Computed values

LAK predicts that EuMg2Sb2 (P-3m1) has a V/N of 31 Å^3/atom. Measurements on it find a volume of 29.49 Å³/atom (diffraction).
r²SCANh gives spinel iron thiochromite a calculated minimum direct band gap of 1.59 eV.
optB88-vdW predicts that orthorhombic caesium hydroxide (Cmc21) has a formation energy of -1.4 eV/atom. Measurements on CsOH (Cmcm) find a formation enthalpy of -97.2 kcal/mol (298 K).
rVV10 gives C15 Pt2Ho a formation energy of -1.1 eV/atom.
rev-vdW-DF2 predicts that wulfenite (PbMoO4) (I41/a) has a calculated minimum direct band gap of 2.78 eV.
DFT (PBE) predicts that CsCl-type LaAg (Pm-3m) has a V/N of 28 Å^3/atom. Experiment gives it a volume of 26.58 Å³/atom (diffraction).
PBE+D3 predicts that orthorhombic disodium ditungstate (Cmce) (remark: D3 may have made this false) has a high-frequency relative permittivity of 3.22.
SCAN gives orthorhombic lithium metagermanate (Cmc21) a cell parameter a of 9.579 angstrom, a b-axis lattice constant of 5.446 angstrom and a c-axis lattice parameter of 4.850 angstrom. In the lab, Li2GeO3 (Cmc21) shows a = 9.634, b = 5.481, c = 4.843 Å (diffraction, on the paper's own axes).
rVV10 gives orthorhombic NiLa3 (Pnma) a formation energy of -0.2 eV/atom. As measured, NiLa3 (Pnma) has a formation enthalpy of -52.1 kJ/mol.
vdW-DF3-opt2 gives Ca3WO6 (P21/c) a cell parameter a of 5.515 angstrom, a b-axis lattice constant of 5.812 angstrom, a c-axis lattice parameter of 9.673 angstrom and a β angle of 124.43 degrees. When Ca3WO6 (P21/c) is measured, a = 5.546, b = 5.809 Å (powder X-ray diffraction, on the paper's own axes).
DFT (PBE) gives monoclinic Ti4Sm2BaO12 (Pm) a cell parameter a of 12.254 angstrom, a b-axis lattice constant of 7.672 angstrom, a c-axis lattice parameter of 22.818 angstrom and a β angle of 90.42 degrees.
HSEsol gives tetragonal AlNdGe (I41md) a cell parameter a of 4.220 angstrom and a c-axis lattice parameter of 14.562 angstrom. Experimentally, it has a = 4.231, c = 14.636 Å (tetragonal LaPtSi type, 173 K, single crystal x-ray diffraction).
r²SCAN0 gives ferroelectric tin hexathiohypodiphosphate (remark: it relaxed far from the starting structure) a calculated minimum direct band gap of 3.82 eV.
LAK predicts that hexagonal chromium gallium carbide (P63/mmc) has a K0 of 136 GPa. In the lab, Cr2GaC (P63/mmc) shows a bulk modulus of 188 GPa (powder, synchrotron XRD in a diamond anvil cell to 50 GPa).
HSE06+D3 gives aluminium antimonide a K0 of 62 GPa. In experiments on it, the bulk modulus is 59.3 GPa (sphalerite, 300 K, from elastic constants, ultrasonic wave propagation).
r²SCAN+rVV10 gives gamma-silver monoiodide (remark: of the electrons alone, at long wavelengths) a refractive index n of 2.18 and a double refraction of 0.000. Measurements on it find a refractive index of 2.22 (sphalerite, at 589 nm). Measurements on AgI (iodyrite, P63mc) find a size of the birefringence of 0.01 (single crystal, at 589 nm).
optB86b-vdW predicts that tetragonal zirconium silicon sulfide (P4/nmm) has a cell parameter a of 3.548 angstrom and a c-axis lattice parameter of 8.079 angstrom. When it is measured, a = 3.544, c = 8.055 Å (tetragonal layered, powder XRD).
BLYP gives rock-salt manganous oxide a formation energy of -1.4 eV/atom. As measured, it has a formation enthalpy of -385.2 kJ/mol (powder, tabulated thermochemical value).
HSEsol predicts that Li2TiGeO5 (P4/nmm) (remark: of the electrons alone, at long wavelengths) has a refractive index n of 1.83 and a double refraction of 0.0521.
DFT (PBEsol) predicts that tetragonal lutetium nickel borocarbide (I4/mmm) has a longitudinal velocity of sound of 5.97 km/s, a vT of 3.00 km/s and a Debye temperature θD of 455 K. In experiments on it, the Debye temperature is 360 K (calorimetric, specific heat).
DFT (r2SCAN) gives hambergite (Be2BO4H) (at the r2SCAN+rVV10 geometry) (remark: of the electrons alone, at long wavelengths) a refractive index n of 1.60 and a double refraction of 0.0746. Experimentally, it has a refractive index of 1.591 (hambergite, at 589 nm, single tabulated index) and a size of the birefringence of 0.072 (hambergite, single crystal, at 589 nm, natural mineral).
DFT (LDA) gives cubic cerium(III) nitride (Fm-3m) a cell parameter a of 4.960 angstrom. In the lab, it shows a = 5.022 Å (powder).
r²SCAN+D4 predicts that BaFe12O19 (P63/mmc) has a spin moment of iron of 3.82 μ_B and a spin moment of oxygen of 0.42 μ_B. In experiments on it, the ordered moment is 4.27 μB (single crystal, for Fe, 4 K, single-crystal neutron diffraction).
PBE0 predicts that Ag2GeS3 (Cmc21) has a V/N of 23 Å^3/atom. In experiments on it, the volume is 22.06 Å³/atom (diffraction).
DFT (LDA) predicts that magnesium monoxide (remark: without LO-TO splitting) has a highest-frequency Γ mode without LO–TO splitting of 408 cm⁻¹. When it is measured, the highest zone-centre phonon is 396.5 cm⁻¹ (rocksalt, single crystal, 295 K, infrared reflectance).
PBE+D3 gives half-Heusler SnPtTi (F-43m) a formation energy of -0.8 eV/atom.
revPBE gives corundum-type Ti2O3 (R-3c) an effective isotropic shear modulus μ of 85.0 GPa, a Young's modulus of a randomly oriented polycrystal of 223 GPa, a Poisson coefficient ν in the isotropic approximation of 0.314, a c11 of 315 GPa, a c12 of 143 GPa and a c13 of 148 GPa. When it is measured, the shear modulus is 94.5 GPa and the Poisson's ratio is 0.303 (α-Al2O3 type, 300 K, Hill average of single-crystal constants, ultrasonic pulse).
hybrid DFT (HSE06) predicts that Dy2O3 (Ia-3) has a V/N of 15 Å^3/atom. Experimentally, Dy2O3 (Ia-3) has a volume of 15.01 Å³/atom (diffraction).
DFT (LDA) predicts that cubic In3Gd (Pm-3m) (remark: in its own antiferromagnetic order) has a net magnetic moment μ of 0.0 Bohr magnetons per atom.
PBE+D3 predicts that monteponite (cadmium monoxide) has a Γ-point TO mode frequency of 249 cm⁻¹. In experiments on it, the zone-centre TO phonon is 270 cm⁻¹ (cubic).
r²SCAN+rVV10 gives stolzite (lead tungsten oxide) a V/N of 15 Å^3/atom. In the lab, it shows a volume of 15.04 Å³/atom (290 K, diffraction).
rVV10 predicts that double perovskite Cs2NaFeCl6 (Fm-3m) has a spin moment of iron of 3.83 μ_B. In experiments on Cs2NaFeCl6 (Fm-3m), the ordered moment is 3.4 μB (for Fe, 1.5 K, neutron powder diffraction).